Calculated properties

Task: estimate the SevenNet-l3i5 (machine-learned potential) result for α-bismuth.
Answer: average volume per atom 37 A^3/atom
In the lab, it shows a volume of 34.99 Å³/atom (4 K, diffraction).